Simulation summary

Formula; Space group; Theory; Remark; Result; expt.
sodium niobium oxide (NaNbO3); R3c; TPSS; doubtful: it includes the strain energy of another functional's geometry; energy relative to the Pm-3m structure -24.40 meV/atom; -
copper thallium sulfide (Cu2TlS2); I4/mmm; SevenNet-0 (machine-learned potential); -; volume 19.4 Å³ per atom; volume 19.09 Å³/atom (diffraction)
HfSiC2; P3m1; PW91; -; volume 13.3 Å³ per atom; -
intermetallic LaCr2Tl2Al8; Cmcm; PBE; -; largest spin moment on one atom 2.300 μB; -